{"formula": "antifluorite Li2Te", "sg": "Fm-3m", "case": "at 1.5 GPa", "xc": "PBEsol", "G_H [GPa]": 19.87, "Young's modulus E in the Hill approximation [GPa]": 49.64, "elastic stiffness constant C11 [GPa]": 54.24, "elastic stiffness constant C12 [GPa]": 22.33, "elastic stiffness constant C44 [GPa]": 23.01}
{"formula": "Ti3Al", "sg": "P63/mmc", "xc": "PBEsol", "G_H [GPa]": 60.14, "Young's modulus E in the Hill approximation [GPa]": 154.9, "elastic stiffness constant C11 [GPa]": 196.4, "elastic stiffness constant C12 [GPa]": 92.25, "elastic stiffness constant C13 [GPa]": 68.98, "elastic stiffness constant C33 [GPa]": 242.7, "experiment": "shear modulus = 59 GPa, Young's modulus = 145 GPa (polycrystal, 298 K, stoichiometric binary), C11 = 183.2 GPa (single crystal, rectangular parallelepiped resonance), C12 = 87.8 GPa, C13 = 62.6 GPa (single crystal, rectangular parallelepiped resonance), C33 = 225.1 GPa (single crystal, rectangular parallelepiped resonance)"}